Simulation summary

- PtPdSi in No. 62: PET-OMAD-S (machine-learned potential) cell volume per atom 14.2 A^3/atom
- Ba2PbMoO6 in No. 12: hybrid DFT (HSE06) calculated band gap Eg 2.29 eV
- Cd3BeS2Te2 in No. 6: hybrid DFT (HSE06) cell volume per atom 26.9 A^3/atom
- Ir8Ni in No. 139, (110)-plane biaxial strain: +2%, cell clamped out of plane: DFT (r2SCAN) calculated band gap Eg 0.00 eV
- Zr3Ni3Al2Ga in No. 38: DFT (PBEsol) enthalpy of formation -0.68 eV atom⁻¹
- UCu2Si2 in I4/mmm: DFT (PBEsol) cell volume per atom 15.1 A^3/atom; vs observed: volume = 15.75 Å³/atom (diffraction)
- TiNb2 in Cmcm, +2% biaxial strain in the (100) plane: hybrid DFT (HSE06) calculated band gap Eg 0.00 eV
- TaCu6Al5 in No. 65, +0.8% (001) biaxial strain: DFT (PBEsol) calculated band gap Eg 0.00 eV